DFT results

Compound  Space group  Case  measured  Method  Result
trigonal Bi<sub>2</sub>SbTe<sub>3</sub>  P-3m1  -  -  PBEsol  c<sub>33</sub> 47.87 GPa; c<sub>44</sub> 34.65 GPa; ν<sub>H</sub> 0.356; speed of sound (longitudinal, polycrystalline) 3.022 km s⁻¹; polycrystalline shear wave velocity 1.428 km s⁻¹; Debye temperature from elastic constants 149.8 K
cubic MoZnBa<sub>2</sub>O<sub>6</sub>  Fm-3m  (001) in-plane biaxial strain of -1.5%  -  MACE-MPA-0 (machine-learned potential)  cell volume per atom 13.8 A^3/atom
pyrochlore gadolinium stannate  -  (001) in-plane biaxial strain of -1.5%  -  PBE  ρ 7.589 g cm⁻³; average nearest-neighbor distance ⟨d<sub>NN</sub>⟩ 2.128 Å; shortest Sn–neighbor distance in the first coordination shell 2.067 Å; longest center-to-vertex distance in the Sn coordination polyhedron 2.077 Å; strain along the (001) plane normal 1.070 %
trigonal BAlAsSb  P3m1  -  -  PBE  directionally averaged hole effective mass (harmonic mean) 0.231 mₑ; G<sub>VRH</sub> 53.23 GPa; aggregate Young's modulus Y (VRH) 129.8 GPa; c<sub>11</sub> 155.6 GPa; c<sub>12</sub> 39.29 GPa
monoclinic ordered Ge<sub>0.75</sub>Si<sub>0.25</sub>  C2/m  (100) in-plane biaxial strain of +0.8%  -  GFN1-xTB (tight binding)  frequency of the lowest Γ-point optical mode (negative values denote imaginary frequencies) 70.23 1/cm
trigonal ordered Si<sub>0.5</sub>Ge<sub>0.5</sub>  P3m1  -  -  revPBE  cell volume per atom 22.4 A^3/atom
monoclinic SnSi<sub>2</sub>CGe<sub>2</sub>  Cm  sheared by +2.25% between the [001] and [010] axes  -  PBE  electronic density of states near the Fermi level (within about 0.2 eV) 0.172 states/eV per atom; elastic strain energy 2.012 meV per atom; stress in shear 1.461 GPa
tetragonal lead metastannate  P4mm  -  PbSnO3 (Fd-3m): band gap 2.8 eV (powder, UV-vis diffuse reflectance)  GW (G0W0@PBE)  theoretical E<sub>gap</sub> 2.06 eV
cubic Sn<sub>3</sub>C<sub>5</sub>  P-43m  -  -  PET-OMat-S (machine-learned potential)  formation energy 1.08 eV per atom
FeGeSi  Cmmm  -1% biaxial strain in the (001) plane  -  PBEsol  total magnetic moment per atom 0.33 μ_B/atom
hexagonal FeMnP  P-62m  -  -  PET-OMat-S (machine-learned potential)  cell volume per atom 11.3 A^3/atom
cubic ordered Sr<sub>0.5</sub>Ca<sub>0.5</sub>  Pm-3m  -  -  PBEsol  formation energy 0.02 eV per atom
orthorhombic MnScB<sub>3</sub>C  Pbam  -  -  PBE  cell volume per atom 8.4 A^3/atom
monoclinic VTaO<sub>5</sub>  P2/m  under 10 GPa  VTaO5 (Pnma) at ambient pressure: volume 16.19 Å³/atom (diffraction)  PBEsol  cell volume per atom 11.4 A^3/atom
GdVO4  I41/amd  -2% biaxial strain in the (110) plane  -  LAK  electron effective mass 1.13 mₑ
hexagonal Al<sub>5</sub>Cr  P6<sub>3</sub>22  (0001) in-plane biaxial strain of +1.5%  -  PBE  electronic density of states near the Fermi level (within about 0.4 eV) 0.333 states/eV per atom; elastic strain energy 4.749 meV per atom; mean biaxial stress (tension positive) 3.391 GPa